Simulation summary

Measurements on ZnAl2Se4 (I-4) find a band gap of 3.52 eV (at 13 K, by optical spectroscopy, on a single crystal). Calculations on ZnAl₂Se₄ in I4̄ with r²SCAN yield a theoretical E_g (direct) of 2.873 eV.

With HSE06, we obtain for an atomically thin sheet of ordered HfS₀.₅Se₁.₅ a theoretical E_g (direct) of 1.231 eV.

Calculations on Cd₅ZnS₅Se in P3m1 (at 1 GPa) with r²SCAN yield a theoretical E_g (direct) of 1.182 eV.

Calculations on Ge₂In₂O₅ in P3̄m1 with HSE06 yield a theoretical E_g (direct) of 1.229 eV.

With revPBE, we obtain for SnSiO4 in Cmmm a theoretical E_g (direct) of 2.236 eV.

With LDA, we obtain for InCu7O4 in C2/m (-0.5% uniaxial strain along [001]) a theoretical E_g (direct) of 0.684 eV.

In experiments on unstrained SnS2 (CdI2 type (C6), P-3m1), the smallest direct gap is 2.88 eV (direct transition, optical absorption). With HSE06, we obtain for 2H-SnS2 in P-3m1 (-2.4% biaxial strain in the (0001) plane, other dimensions held) a theoretical E_g (direct) of 2.715 eV.

Experimentally, unstrained LiCl (Fm-3m) has a band gap of 9.33 eV. Calculations on rock-salt LiCl in Fm-3m (+0.8% biaxial strain in the (110) plane) with HSE06@PBE yield a theoretical E_g (direct) of 7.770 eV.

In the lab, unstrained CdS (wurtzite, P63mc) shows a band gap of 2.42 eV (at Γ). With HSE06, we obtain for CdS in P63mc (on the lattice of CdSe) a theoretical E_g (direct) of 1.918 eV.

Calculations on ordered Sc₀.₅In₀.₅N in R3̄m with GGA-PBE yield a theoretical E_g (direct) of 2.169 eV.

In the lab, Rh2O3 (III, Pbca) shows a band gap of 1.2 eV. With HSE06@PBE, we obtain for corundum-type Rh₂O₃ a theoretical E_g (direct) of 2.223 eV.

Experimentally, SiC (3C, F-43m) has a smallest direct gap of 6.0 eV (298 K). Calculations on 19H-SiC with HSE06@PBE yield a theoretical E_g (direct) of 4.154 eV.